Computed values

Compound  Space group  System  Functional  Remark  Result  lab value
Al$_{2}$Ga$_{3}$P$_{3}$As$_{2}$  #160  [0001], [1$\bar{1}$00] shear strain component = +3%  PBEsol  -  m$_{e}$* 0.36 m₀  -
Ti2SiGe  C2/m  -1.2% biaxial strain in the (010) plane  PBE  -  DOS near E$_{F}$ (about ±0.2 eV) 0.524 states/eV per atom; total energy per atom referenced to zero strain 2.692 meV/atom; avg. in-plane stress (+ = tension) -2.420 GPa  -
NbVSiN  #160  at p = 6 GPa  PBE  -  DOS near E$_{F}$ (about ±0.2 eV) 0.966 states/eV per atom; average Fermi velocity 2.942 10⁵ m/s  -
hcp Rh  #194  -  GFN1-xTB (tight binding)  -  bulk elastic modulus 191 GPa  Rh (Fm-3m): bulk modulus 270.4 GPa (298 K, isothermal)
Ge$_{5}$Si  #164  -  PET-MAD-S 1.6 (machine-learned potential)  -  bulk elastic modulus 67 GPa  -
CaMg2As2  P-3m1  -  SevenNet-l3i5 (machine-learned potential)  -  lowest zone-centre optic mode frequency (negative when imaginary) 100.0 cm⁻¹  -
ordered PtGe$_{0.5}$Si$_{0.5}$  #26  uniaxial [010] strain of -1.5%  LDA  -  unit-cell edge length a 3.639 Å; unit cell dimension b 11.74 Å; lattice constant c 5.672 Å; density ρ 13.46 g/cc; mean nearest-neighbour distance 2.431 Å; minimum distance from Si to its nearest neighbors 2.404 Å  -
Pt2SbAs  P-6m2  -1% biaxial strain in the (0001) plane  PBE  doubtful  average Fermi velocity 6.533 10⁵ m/s  -
ordered AlSb$_{0.75}$P$_{0.25}$  #215  uniaxial [111] strain of +3%  MACE-MPA-0 (machine-learned potential)  -  average volume per atom 27.6 Å^3/atom  -
Ga2AsBi  P-4m2  -  PET-OMat-S (machine-learned potential)  doubtful: the cell is unstable against strain in DFT  single-crystal elastic constant C44 32.99 GPa; polycrystalline Poisson's ratio ν (Hill average) 0.247; v$_{L}$ (polycrystal) 3.566 km/s; transverse sound velocity v$_{t}$ of the polycrystalline aggregate 2.068 km/s; Debye temperature Θ$_{D}$ from the average sound velocity 223.6 K  -
SnFe$_{4}$Zr$_{2}$C  #123  -  PBEsol  -  average volume per atom 12.9 Å^3/atom  -
CoFe$_{3}$  #65  uniaxial [100] strain of +0.8%  PBEsol  -  unit-cell edge length a 2.807 Å; unit cell dimension b 3.953 Å; lattice constant c 7.908 Å; density ρ 8.572 g/cc; mean nearest-neighbour distance 2.416 Å; minimum distance from Fe to its nearest neighbors 2.414 Å  -
MgTe  #181  -  PBE+D3  -  average volume per atom 30.1 Å^3/atom  MgTe (P63mc): volume 32.42 Å³/atom (diffraction)
beta-Si$_{3}$N$_{4}$  #176  uniaxial [1$\bar{1}$00] strain of +1.2%  GFN1-xTB (tight binding)  -  m$_{e}$* 1.26 m₀  Si3N4 (amorphous): electron mass 0.5 m_e (film, approximate value)
SnAl$_{2}$CdO$_{6}$  #164  -  LDA  without LO-TO splitting  highest phonon wavenumber at q = 0 (without LO–TO splitting) 839 cm⁻¹  -
Zr$_{2}$HfSiO$_{8}$  #38  -  PBE  -  average volume per atom 11.1 Å^3/atom  -
Sc3InN4  R-3m  -  PBEsol  -  average volume per atom 11.5 Å^3/atom  -
Li2BiNbO6  R-3  -1% biaxial strain in the (0001) plane  PBE  -  average volume per atom 11.4 Å^3/atom  -
Ag$_{2}$AuCo  #25  alternating spin-up and spin-down (010) planes  LDA  -  DOS near E$_{F}$ (about ±0.4 eV) 0.962 states/eV per atom; largest atomic spin magnetic moment 1.647 Bohr magnetons  -
NbTa$_{3}$N$_{4}$O$_{4}$  #8  ε$_{biax}$ = +3% in the (001) plane  PBEsol  -  average volume per atom 14.0 Å^3/atom  -
HfCrN2  P4/mmm  -  MACE-MPA-0 (machine-learned potential)  -  lowest zone-centre optic mode frequency (negative when imaginary) 116.4 cm⁻¹  -
WMoCaSrO$_{8}$  #82  ε$_{biax}$ = +1% in the (001) plane  HSE06@PBE  -  calculated band gap 5.52 eV  -
NbMo3S7Se  P3m1  +0.5% biaxial strain in the (0001) plane  PBE+D3(BJ)  -  average volume per atom 18.0 Å^3/atom  -
Pb$_{3}$C$_{2}$Ge  #156  at p = 6 GPa  PBEsol  -  average volume per atom 20.3 Å^3/atom  -
VHfO$_{4}$  #113  spin-restricted  PBEsol  -  unit-cell edge length a 4.664 Å; lattice constant c 6.052 Å; density ρ 7.403 g/cc; mean nearest-neighbour distance 1.924 Å  -
In$_{2}$Sc$_{2}$YN$_{5}$  #44  ε$_{biax}$ = -0.8% in the (001) plane  r2SCAN  -  low-frequency dielectric constant 45.1  -
CoFe$_{2}$Mn  #166  uniaxial [11$\bar{2}$0] strain of -1%  MACE-MPA-0 (machine-learned potential)  -  average volume per atom 11.1 Å^3/atom  -
V$_{2}$Mo$_{2}$S$_{7}$Se  #6  -  r2SCAN+rVV10  doubtful: it includes the strain energy of another functional's geometry  formation energy per atom -1.03 eV/atom  -
ZnHgAsI  #156  -  PBEsol+D3(BJ)  -  lowest zone-centre optic mode frequency (negative when imaginary) 10.38 cm⁻¹  -
Sb2Se3  -  sheet  PBE+D3(BJ)  -  m$_{e}$* 0.13 m₀  -
Cu$_{4}$Eu$_{2}$GeSi$_{3}$  #99  -  PBE+U  -  magnetization M 0.00 μB/atom  -
CuPt-ordered Al$_{0.5}$Ga$_{0.5}$As  -  -  PBEsol  -  density ρ 4.486 g/cc; mean nearest-neighbour distance 2.455 Å  -